DFT results

| crystal | space group | case | method | remark | result | experiment |
|---|---|---|---|---|---|---|
| NbRu₂Al | P4/mmm | P4/mmm-ordered, unlike-pair fraction 67% | r2SCAN meta-GGA | - | density of states within about 0.4 eV of the Fermi energy 0.178 states/eV per atom; relative energy vs. Fm3̄m ordering 77.37 meV atom⁻¹ | - |
| Rh5Sn3 | Cmmm | -3.6% biaxial strain in the (001) plane, other dimensions held | r2SCAN meta-GGA | - | density of states within about 0.2 eV of the Fermi energy 0.537 states/eV per atom; average of the two in-plane principal stresses (tension taken as positive) -19.04 GPa | - |
| NbVInC | P-3m1 | - | mBEEF | - | atomic volume 14.4 Å3/atom | - |
| HfNbCSn | P-3m1 | - | PET-OMAD-S (machine-learned potential) | - | atomic volume 16.2 Å3/atom | - |
| Fe2Pt2Pd5 | C2/m | spins alternating (010) planes | OFR2 | - | density of states within about 0.4 eV of the Fermi energy 0.963 states/eV per atom; highest spin magnetic moment among all atomic sites 3.227 μ_B | - |
| C5H8Se3 | C2/c | - | r2SCAN+rVV10 | - | calculated band gap Eg 1.89 eV | - |
| ZnSe | P63/mmc | - | WC | - | density of states within about 0.2 eV of the Fermi energy 0.160 states/eV per atom; average vF 3.510 10⁵ m/s | - |
| C6H8P2 | P21/c | - | DFT-LDA | doubtful | hole effective mass (harmonic mean over directions) 0.556 m_0 | - |
| TaPtGe | Pnma | - | HSE06 hybrid DFT | - | density of states within about 0.4 eV of the Fermi energy 0.392 states/eV per atom | - |
| AgReO4 | I41cd | - | PBE0 | doubtful: the cell isn't fully relaxed | stiffness matrix element C33 65.88 GPa; stiffness matrix element C44 6.61 GPa; νH 0.384; longitudinal sound velocity vl (polycrystalline) 2.311 km s⁻¹; aggregate shear-wave velocity VS 1.004 km s⁻¹; elastic Debye temperature θD 128.1 K | - |
| C2CuN2Se2 | C2/m | at 1 GPa | rVV10 | doubtful | density of states within about 0.2 eV of the Fermi energy 0.369 states/eV per atom; highest spin magnetic moment among all atomic sites 0.000 μ_B | - |
| Ti₄O₅ | I4/m | +3% uniaxial deformation along [001] | r2SCAN meta-GGA | - | atomic volume 10.2 Å3/atom | - |
| PdO₂F₂ | P1̄ | +0.8% biaxial strain parallel to (100) | HSE06+D3(BJ) | - | calculated band gap Eg 2.11 eV | - |
| MnI2 | C2/m | - | TPSSh | - | highest spin magnetic moment among all atomic sites 4.481 μ_B | MnI2 (CdI2 type, P-3m1): ordered moment = 4.6 μB (for Mn, helimagnetic phase) |
| Ti2CoAl5 | C2/m | - | DFT (PBEsol) | without LO-TO splitting | maximum zone-center phonon frequency (no LO-TO splitting) 414 cm-1 | - |
| MoNiAg₂Al₆ | Amm2 | -1% uniaxial deformation along [100] | vdW-DF-cx | - | density of states within about 0.2 eV of the Fermi energy 0.335 states/eV per atom | - |
| Hf₂GaAl₃ | R3̄m | - | r2SCAN+SOC | - | ΔHf -0.51 eV per atom | - |
| quicklime (CaO) | - | - | rVV10 | - | effective mass of electrons 0.57 m_0 | CaO (phase not stated): electron mass = 0.5 m_e (700 K, Hall mobility) |
| Mo₂Cr₃C₂ | C2/m | -1.2% uniaxial deformation along [100] | HSE06 hybrid DFT | doubtful: the average over energy may be far from the value at the Fermi level itself, and can even change the other way | density of states within about 0.2 eV of the Fermi energy 0.483 states/eV per atom | - |
| tetragonal SrZrO3 | I4/mcm | at 3 GPa | GLLB-SC | - | effective mass of electrons 0.76 m_0 | - |
| CeGa | Cmcm | -1% biaxial strain parallel to (001) | rMS-RPBEl | - | magnetic moment 0.55 μ_B/atom | - |
| Ti₂Cu₃Ni | Cmmm | - | optB88-vdW | doubtful: it includes the strain energy of another functional's geometry | ΔHf -0.03 eV per atom | - |
| GaB3N2P2 | - | sheet | HSE06 hybrid DFT | - | calculated lowest direct bandgap 3.139 eV; mean 2D Young's modulus 199.6 N/m | - |
| NaLiRaSnS₄ | I4̄ | using the NaLiRaSnSe₄ cell parameters | M06-2X | - | calculated band gap Eg 5.36 eV | - |
| VMoP₂ | P6₃/mmc | using the MnMoP₂ cell parameters | PET-OMat-S (machine-learned potential) | - | modulus of rigidity (Hill average) 108.9 GPa; VRH-averaged elastic modulus E 278.2 GPa; stiffness matrix element C11 260.8 GPa; stiffness matrix element C12 122.0 GPa; stiffness matrix element C13 212.5 GPa; stiffness matrix element C33 436.4 GPa | - |
| palmierite-type barium orthovanadate | - | - | HSE06 hybrid DFT | - | atomic volume 15.9 Å3/atom | volume = 15.88 Å³/atom (diffraction) |
| Ti₅Ir | Cmmm | - | LDA (VWN) | doubtful: it includes the strain energy of another functional's geometry | relative total energy (C2/m phase taken as zero) -6.24 meV atom⁻¹ | - |
| Hf₂Cr₃Fe | R3̄m | - | MACE-MPA-0 (machine-learned potential) | - | compression modulus 180 GPa | - |
| ScCa₂TaO₆ | Fm3̄m | - | BEEF-vdW | - | stiffness matrix element C11 317.4 GPa; stiffness matrix element C12 76.15 GPa; stiffness matrix element C44 -154.6 GPa | - |
| MnAu₆Ag₂ | C2/m | +2.4% biaxial strain parallel to (100) | LDA (VWN) | - | density of states within about 0.2 eV of the Fermi energy 0.331 states/eV per atom; electron spin polarization in an energy window around EF -8.80 %; highest spin magnetic moment among all atomic sites 4.029 μ_B | - |
| AcCuTeO6 | P312 | - | N12-SX | - | calculated band gap Eg 2.59 eV | - |
| Y₃Ru₂Zn₄ | C2/m | - | HSE06 hybrid DFT | - | atomic volume 19.6 Å3/atom | - |